Computed values

Within GGA-PBE, CdPbS2 (P3m1, #156) (lattice parameters set to PbCdSe2 values) is found to have a computed lowest direct bandgap of 1.501 eV.
Ba3SSe2 (P-6m2, #187) was studied in PBE+D3, where its ΔHf equals -2.24 eV/atom.
ditantalum pentoxide (Pmmn, #59) (biaxial ε∥ = -1%, (100) plane) was studied in CHGNet 0.3.0+D3(BJ) (machine-learned potential) (remark: doubtful: the cell's symmetry or starting geometry may have kept it from a lower structure), where its V/N equals 13.9 A^3/atom. When unstrained Ta2O5 (Pmmm) is measured, the volume is 12.73 Å³/atom (diffraction).
Within GGA-PBEsol, CsCrBr3 (C2/m) is found to have a net magnetic moment μ of 0.80 μB per atom.
Hg3STe2 (P3m1, #156) (+0.75% [0001] uniaxial strain) was studied in PET-OMAD-S (machine-learned potential), where its energy difference ΔE with respect to the unstrained lattice equals 0.327 meV per atom and its uniaxial stress σ (positive in tension) equals 0.435 GPa.
Se4VZr (Pc, #7) (biaxial ε∥ = -2.4%, (001) plane) was studied in LDA, where its net magnetic moment μ equals 0.18 μB per atom.
Within GGA-PBE, Fe4N (P-43m) is found to have a computed bandgap of 0.00 eV.
Within GGA-PBEsol, O10SbTa3 (Pmm2, #25) is found to have a harmonic average of the effective mass of holes over crystal directions of 2.064 m₀.